Crystal & Space group & System & Method & Remark & Result & expt. \\
\hline
BNi$_6$Si$_2$ & P$\bar{6}$2m & +1.6% uniaxial strain along [0001], other dimensions held & PBEsol & - & avg. NN distance r$_{NN}$ 2.222 Å; minimum first-shell coordination distance d$_{min}$ of Ni 2.060 Å; longest Ni bond length in the first coordination shell 2.849 Å & - \\
chalcopyrite AlCuS$_2$ & - & - & PBE & - & mean atomic volume 18.9 A^3/atom & volume 18.57 Å³/atom (diffraction) \\
AlGaO$_6$Sc$_2$ & Cm & - & SevenNet-l3i5 (machine-learned potential) & - & bulk modulus K 121 GPa & - \\
wurtzite AlN & P63mc & -0.8% uniaxial strain along [0001] & PBEsol+D3 & - & conduction-band effective mass 0.37 m₀ & - \\
Al5InTe3Se3 & - & sheet, +2% biaxial strain in its plane & r²SCAN & - & avg. NN distance r$_{NN}$ 2.554 Å; vertical distance between the top and bottom atoms 5.143 Å; minimum first-shell coordination distance d$_{min}$ of Te 2.663 Å; longest Te bond length in the first coordination shell 2.707 Å & - \\
Ga$_4$HgS$_8$Zn & C2 & at 6 GPa & HSE06@PBE & - & computed smallest direct gap 2.867 eV & - \\
Cu$_6$MoZr & Pmm2 & - & PBEsol & - & electronic density of states near the Fermi level (within about 0.2 eV) 0.433 states/eV per atom & - \\
Cs2ClBr & P4/mmm & +2.4% biaxial strain in the (001) plane & PBEsol & - & ε$_{zz}$ (z normal to the (001) plane) -1.066 % & - \\
CdMn$_2$PtSb$_2$ & Pm & - & PBE & - & magnetization M 0.00 μB per atom & - \\
SrSnSe3 & P63/mmc & - & MACE-MPA-0 (machine-learned potential) & without LO-TO splitting & top zone-centre optical mode 200 1/cm & - \\
Al$_2$Cu & I4/mmm & at 6 GPa & PBE & - & computed energy band gap 0.00 eV & Al2Cu (Al2Cu type, I4/mcm) at ambient pressure: band gap 0 eV (a metal, no gap) \\
Ge2ZrTiO6 & I4mm & - & r2SCAN+rVV10 & - & computed smallest direct gap 2.889 eV & - \\
CdIn2Se4 & Aem2 & - & PBE & - & ΔE$_f$ -0.57 eV per atom & - \\
Al$_2$As$_3$BiGa$_2$ & Pm & +3% biaxial strain in the (001) plane & PBE & - & lattice constant a 7.470 Å; unit cell dimension b 4.314 Å; c lattice constant 7.210 Å; mass per unit volume 4.779 g cm⁻³; avg. NN distance r$_{NN}$ 2.545 Å; minimum first-shell coordination distance d$_{min}$ of Ga 2.525 Å & - \\
V2InC & P63/mmc & +1.5% uniaxial strain along [1-100] & PBEsol & - & mean atomic volume 13.1 A^3/atom & - \\
Al$_2$AuCoTl$_2$ & R$\bar{3}$m & - & MACE-MPA-0 (machine-learned potential) & without LO-TO splitting & top zone-centre optical mode 333 1/cm & - \\
TiNbO4 & Cmmm & +1.12% shear strain between [001] and [010] & MACE-MPA-0 (machine-learned potential) & - & strain energy 0.371 meV per atom; shear stress 0.922 GPa & - \\
PbZn2SeTe2 & Cm & - & PBEsol & - & computed energy band gap 0.39 eV & - \\
AlN$_2$Sc & P4/mmm & - & r²SCAN & - & ΔE$_f$ -1.62 eV per atom & - \\
CdZn3Te4 & Cm & at 12 GPa & RPBE & - & computed energy band gap 0.94 eV & - \\
BiI$_3$ & - & 2D sheet & LAK & - & electron affinity 3.90 eV & - \\
GeSb2Se4 & R3m & - & rVV10 & - & stiffness matrix element C44 25.55 GPa; Poisson's ratio ν$_H$ in the Hill approximation 0.256 & - \\
Hg$_2$MgTe$_8$Zn$_5$ & P3m1 & - & PBE & doubtful: the gap is so narrow that the bands may be inverted & m$_h$* (harmonic average over directions) 0.177 m₀ & - \\
NbPtSe$_4$ & P2$_1$/m & - & LDA & - & ΔE$_f$ -0.58 eV per atom & - \\